Calculated properties

Within SevenNet-l3i5 (machine-learned potential), trigonal BaIrPbO<sub>6</sub> (P312, no. 149) is found to have a bulk modulus K of 69 GPa. rhombohedral Ti<sub>3</sub>Co<sub>4</sub>Pt (R-3m, no. 166) was studied in PET-OMat-S (machine-learned potential), where its bulk modulus K equals 183 GPa. Within HSE06+D3, orthorhombic AlSeCl (Pmmn, no. 59) is found to have a longest Cl–X distance (X = first-shell neighbor) of 2.358 angstrom. Within HSE06, CaSnSeO6 (P312) is found to have a cell volume per atom of 12.6 A^3/atom. YRu3AlSn (P63/mmc) (+3.6% biaxial strain in the (0001) plane) was studied in PBEsol, where its calculated band gap equals 0.00 eV. Within r2SCAN, monoclinic B<sub>6</sub>N<sub>3</sub>As<sub>2</sub>Sb (Cm, no. 8) is found to have an average first-shell bond length around the B site of 1.714 angstrom. Within PBEsol, Co4CuIn (F-43m) (remark: without LO-TO splitting) is found to have a highest-frequency Γ mode without LO–TO splitting of 385 cm^-1. Within HISS+SOC, CuAuBi2Te6 (Cm) (+1.6% uniaxial strain along [001]) (remark: doubtful: the gap is so narrow that the bands may be crossed or inverted) is found to have a calculated direct gap E<sub>g</sub>,dir of 0.148 eV. tetragonal Nb<sub>8</sub>In (I4/mmm, no. 139) was studied in HSE06, where its lowest q = 0 optical phonon frequency ν<sub>opt</sub> (minus sign if imaginary) equals 89.69 cm^-1. Within PBEsol, Pt4MgGa5 (Cm) is found to have a calculated band gap of 0.00 eV. Within r2SCAN+rVV10, orthorhombic HfV<sub>2</sub>N (Cmmm, no. 65) (at the lattice parameters of HfTi<sub>2</sub>N) is found to have a net magnetic moment μ of 0.23 μ_B/atom. Within AM05, tetragonal Fe<sub>4</sub>TiSi<sub>3</sub> (P4/mmm, no. 123) (remark: doubtful: it includes the strain energy of another functional's geometry) is found to have an E<sub>f</sub> of -0.77 eV atom⁻¹. Within r2SCAN, trigonal La<sub>3</sub>LuSc<sub>2</sub>O<sub>9</sub> (P3m1, no. 156) is found to have a cell volume per atom of 14.0 A^3/atom. Within r2SCAN, tetragonal NiBeZn<sub>2</sub>S<sub>4</sub> (I-42m, no. 121) is found to have an E<sub>f</sub> of -0.83 eV atom⁻¹. tetragonal Nb<sub>3</sub>Au<sub>2</sub> (I4/mmm, no. 139) was studied in HISS+SOC, where its electronic density of states near the Fermi level (within about 0.2 eV) equals 0.518 states/eV per atom. tetragonal Nb<sub>5</sub>WMo<sub>4</sub> (P4/mmm, no. 123) was studied in HSE06, where its E<sub>f</sub> equals -0.12 eV atom⁻¹. Within PET-MAD-S 1.6 (machine-learned potential), In3AlN2Sb2 (Cm) (remark: without LO-TO splitting) is found to have a highest-frequency Γ mode without LO–TO splitting of 846 cm^-1. Within PBEsol, trigonal RbInBiH (P3m1, no. 156) (at the lattice parameters of RbGaBiH) is found to have a directionally averaged hole effective mass (harmonic mean) of 0.068 m_0, a G<sub>VRH</sub> of 14.48 GPa, a Young's modulus E in the Hill approximation of 37.80 GPa, an elastic modulus C<sub>11</sub> of 74.76 GPa and an elastic modulus C<sub>12</sub> of 32.37 GPa. Within r2SCAN+SOC, tetragonal Hf<sub>2</sub>Ti<sub>2</sub>IrCu (P4/mmm, no. 123) ((001) in-plane biaxial strain of -1.2%) is found to have an electronic density of states near the Fermi level (within about 0.2 eV) of 0.422 states/eV per atom, an E<sub>strained</sub> − E<sub>unstrained</sub> of 3.413 meV/atom and a mean in-plane stress σ<sub>∥</sub> (positive = tensile) of -2.679 GPa. Within PBEsol, rhombohedral In<sub>2</sub>S<sub>3</sub> (R-3c, no. 167) (sheared by +3.6% between the [11-20] and [1-100] axes) is found to have a CBM effective mass of 0.08 m_0. Within r2SCAN, tetragonal Ba<sub>2</sub>PVN<sub>4</sub> (P4mm, no. 99) (remark: doubtful: it includes the strain energy of another functional's geometry) is found to have an E<sub>f</sub> of -0.83 eV atom⁻¹. orthorhombic NbV<sub>2</sub>P (Cmcm, no. 63) ((001) in-plane biaxial strain of -3%) was studied in r2SCAN, where its electronic density of states near the Fermi level (within about 0.2 eV) equals 0.502 states/eV per atom and its mean in-plane stress σ<sub>∥</sub> (positive = tensile) equals -13.02 GPa. rhombohedral Co<sub>2</sub>Cu<sub>2</sub>Ni<sub>3</sub> (R3m, no. 160) was studied in SevenNet-l3i5 (machine-learned potential), where its cell volume per atom equals 11.1 A^3/atom. Experiment gives Pd2B (Pnnm) a volume of 12.47 Å³/atom (diffraction). Pd2B (I4/mcm) was studied in HSE06, where its cell volume per atom equals 11.7 A^3/atom.